First-principles data

Q: What does GGA-PBEsol give for Ir3Zn2 [R-3m, no. 166] (with the lattice vectors of Ir3Cu2)?
A: The electronic density of states near the Fermi level (within about 0.2 eV) is 0.608 states/eV per atom.

Task: estimate the SOGGA11 result for Ta3PdNi2 [P4/mmm].
Answer: mean atomic volume 15 Å3/atom

Q: What does LDA give for WMo2SiN2 [P4mm, no. 99] (remark: doubtful: it includes the strain energy of another functional's geometry)?
A: The formation energy is -0.5 eV per atom.

Q: What does BEEF-vdW give for Cu3MnSe2S2 [Cmm2] (remark: doubtful: it includes the strain energy of another functional's geometry)?
A: The formation energy is -0.3 eV per atom.

Q: What does PET-MAD-S 1.6+D3(BJ) (machine-learned potential) give for C4H10N4O2 [P21/c] (+3.6% shear strain between [010] and [001])?
A: The E(ε) − E(0) is 0.260 meV atom⁻¹ and the stress in shear is 0.301 GPa.

Task: estimate the GGA-PBEsol result for BiAs3Se6 [P21/m] (+0.75% biaxial strain in the (001) plane).
Answer: mean atomic volume 25 Å3/atom

Q: What does r2SCAN+D3(BJ) give for HfPt2S6 [C2/m]?
A: The average of the 6 shortest interatomic distances from the Pt site is 2.399 Å.

Task: estimate the LDA result for MgMnNi2N [P4/mmm, no. 123].
Answer: magnetic moment 0.2 μB per atom

Task: estimate the PBEsol+DMFT result for ordered MnAl1.5Ga1.5 [C222, no. 21] (biaxially strained by +2.4% in the (001) plane, cell otherwise fixed).
Answer: max. long-lived d moment (PM state) 2.053 μ_B and largest instantaneous d-shell magnetic moment 2.645 μ_B

Q: What does PET-OMat-S (machine-learned potential) give for Sc2InO [R-3m, no. 166]?
A: The mean atomic volume is 17 Å3/atom.

Experimentally, MnGeO3 (orthopyroxene (enstatite type), Pbca) has an ordered moment of 4.27 μB (for Mn, 1.1 K, second Mn sublattice, neutron diffraction).
Q: What does r²SCAN give for MnGeO3 [Cmcm] (remark: not the ground state)?
A: The maximum local spin moment is 4.439 μ_B.

Task: estimate the WC result for Ba2Al2O5 [P4/mmm] (at 20 GPa).
Answer: directionally averaged hole effective mass (harmonic mean) 0.902 m₀

In experiments on TlCuSe (P4/nmm), the formation enthalpy is -80.5 kJ/mol (298 K, EMF).
Q: What does r²SCAN give for TlCuSe [P6_3/mmc, no. 194]?
A: The formation energy is -0.3 eV per atom.

When CS2 (Cmce) at ambient pressure is measured, the highest zone-centre phonon is 1530 cm⁻¹ (ATR infrared).
Q: What does PET-OMAD-S+D3(BJ) (machine-learned potential) give for carbon disulfide [P4_2/mnm, no. 136] (under an applied pressure of 0.5 GPa) (remark: without LO-TO splitting)?
A: The highest phonon wavenumber at q = 0 (without LO–TO splitting) is 1515 cm⁻¹.

Q: What does MACE-MPA-0 (machine-learned potential) give for MoNi7 [Fm-3m, no. 225]?
A: The modulus of rigidity (Hill average) is 88.55 GPa, the polycrystalline Young's modulus (Hill) is 234.3 GPa, the elastic stiffness constant C11 is 291.9 GPa, the elastic stiffness constant C12 is 185.0 GPa, the elastic stiffness constant C44 is 124.2 GPa and the Voigt-Reuss-Hill Poisson ratio ν_VRH is 0.323.

Task: estimate the r²SCAN result for ordered Cd0.25Zn0.75Se0.25Te0.75 [Amm2, no. 38].
Answer: electron band mass 0.11 m₀